First-principles data

* GaSb (I-4m2), (100) slab, 13.9 Å film: DFT-PBE DOS within ~0.2 eV of E<sub>F</sub> 0.450 states/eV per atom
* ordered Sn<sub>0.5</sub>Ge<sub>0.5</sub>Se<sub>0.5</sub>Te<sub>0.5</sub> (Pm), ultrathin sheet, 1 layer: DFT (LDA) (remark: doubtful) cleavage energy 0.48 J/m²
* YZrCl2 (R3m), sheet, 2 layers: DFT (LDA) (remark: doubtful) E<sub>vac</sub> − E<sub>F</sub> 5.17 eV
* Fe2Pt3Ni3 (P4mm): WC (remark: doubtful: it includes the strain energy of another functional's geometry) ΔE<sub>f</sub> -0.13 eV atom⁻¹
* TaVO<sub>5</sub> (P2<sub>1</sub>/m): MS2 theoretical lowest direct band-gap energy E<sub>dir</sub> 1.990 eV
* WSnS<sub>3</sub>Se, ultrathin sheet: DFT-PBE DOS within ~0.4 eV of E<sub>F</sub> 0.335 states/eV per atom
* CoNi<sub>3</sub>Si<sub>8</sub> (P4/mmm), Fe<sub>Ni</sub> (site 1 of 2), 1 in 12: DFT-PBE DOS within ~0.4 eV of E<sub>F</sub> 0.204 states/eV per atom
* BaSrBiNbO<sub>6</sub> (I-4): DFT-PBEsol ΔE<sub>f</sub> -2.58 eV atom⁻¹
* BaPbSSe (R3m): SevenNet-0 (machine-learned potential) ΔE<sub>f</sub> -1.33 eV atom⁻¹
* TlBiS2 (R-3m), neutral Bi vacancy, under +1.5% of biaxial strain in the (0001) plane, 28-atom cell, from the pure elements: DFT-r2SCAN (remark: doubtful: it includes the strain energy of another functional's geometry) defect formation enthalpy ΔH<sub>f</sub> 3.72 eV
* ordered In<sub>0.5</sub>Ga<sub>0.5</sub>P (Pmn2<sub>1</sub>): r²SCAN+D3(BJ) theoretical lowest direct band-gap energy E<sub>dir</sub> 1.547 eV; vs measured: In0.5Ga0.5P (alloy, F-43m): band gap 1.9 eV (295 K)
* ordered VW<sub>0.5</sub>Mo<sub>0.5</sub>S<sub>4</sub> (Pmm2), W<sub>V</sub><sup>0</sup> (site 1 of 2), 24-atom cell: optB88-vdW (remark: doubtful) DOS within ~0.4 eV of E<sub>F</sub> 0.374 states/eV per atom
* Y<sub>4</sub>ClF<sub>3</sub>, ultrathin sheet: DFT-PBE nearest-neighbor distance averaged over all atoms 2.370 Å, thickness excluding van der Waals radii 6.471 Å, cell parameter a 7.240 Å, lattice parameter b 12.61 Å, average distance from Cl to its 3 nearest neighbors 2.850 Å, average distance from F to its 3 nearest neighbors 2.358 Å
* HfSSe, S<sub>Se</sub><sup>0</sup> in a sheet, under +2.4% of biaxial strain in its plane, 36-atom cell: DFT-PBEsol (remark: doubtful) conduction band minimum below the vacuum level 5.01 eV
* SnGeSi<sub>10</sub> (Cm), Ge<sub>i</sub><sup>0</sup>, 36-atom cell: DFT-r2SCAN maximum atomic displacement in the host lattice 0.147 Å
* Hf<sub>4</sub>CN<sub>3</sub> (Cmmm), Zr<sub>Hf</sub> (next to 2 C and 4 N), 12.5% Zr: rev-vdW-DF2 DOS within ~0.4 eV of E<sub>F</sub> 0.256 states/eV per atom
* FeCoB2 (Pmc21): DFT-r2SCAN magnetic moment per atom 0.29 μB/atom
* ordered Cs<sub>0.5</sub>Rb<sub>0.5</sub>W<sub>2</sub>O<sub>6</sub> (F-43m): DFT-PBE (remark: doubtful: it includes the strain energy of another functional's geometry) ΔE<sub>f</sub> -2.15 eV atom⁻¹
* KRb3H4 (Pm-3m): B3LYP (remark: doubtful: it includes the strain energy of another functional's geometry) alloy formation enthalpy from the Fm-3m parent compounds RbH and KH 6.620 meV/atom
* K<sub>2</sub>NaAlP<sub>2</sub> (Ibam): PET-OMat-S (machine-learned potential) ΔE<sub>f</sub> -0.56 eV atom⁻¹
* TaNb<sub>2</sub>C<sub>3</sub> (I4/mmm): DFT-r2SCAN DOS within ~0.2 eV of E<sub>F</sub> 0.288 states/eV per atom
* AuSn<sub>2</sub> (Fm-3m), (111) slab, 11.5 Å film: DFT (LDA) theoretical band gap 0.00 eV; vs measured: bulk AuSn2 (Pbca): band gap 0 eV (a metal, no gap)
* zincblende Si<sub>0.5</sub>Ge<sub>0.5</sub>, (110) slab, 9.8 Å film, hydrogen-capped: DFT-r2SCAN conduction band minimum below the vacuum level 3.35 eV
* ordered BiSbTe<sub>2.5</sub>Se<sub>0.5</sub> (P1): PBEsol0 theoretical largest gap near E<sub>F</sub> 1.399 eV, theoretical electronic gap between occupied and empty levels 1.399 eV
* Ta2NbWO8 (P-1): DFT-PBE theoretical band gap 0.00 eV
* cubic InN: DFT-r2SCAN average volume per atom 15.6 Å3/atom; vs measured: InN (P63mc): volume 15.39 Å³/atom (diffraction)
* Ni2MnIn (Fm-3m): PW91 magnetic moment per atom 1.06 μB/atom; vs measured: saturation moment per atom 1.085 μB (low-temperature magnetization)
* ReFe<sub>3</sub> (P6<sub>3</sub>/mmc), (10-10) slab, 8.7 Å film: DFT-PBEsol (remark: doubtful) γ<sub>surf</sub> 3.78 J/m²
* MoAlB MAB phase, (001) slab, 9.3 Å film: DFT-PBEsol γ<sub>surf</sub> 3.06 J/m²
* FePSe<sub>3</sub> (R-3), ultrathin sheet, 2 layers: PBE+D3(BJ) (remark: doubtful) conduction band minimum below the vacuum level 4.72 eV
* hcp Ag (P6<sub>3</sub>/mmc), (0001) slab, 4.7 Å film: DFT (LDA) E<sub>vac</sub> − E<sub>F</sub> 4.98 eV; vs measured: Ag (phase not stated): work function 4.26 eV (relatively uncertain value, photoemission)
* BiCl (C2/m), V<sub>Bi</sub><sup>0</sup> (5-fold site), 24-atom cell, Cl-rich: r²SCAN+D3(BJ) (remark: doubtful) defect formation enthalpy ΔH<sub>f</sub> 0.05 eV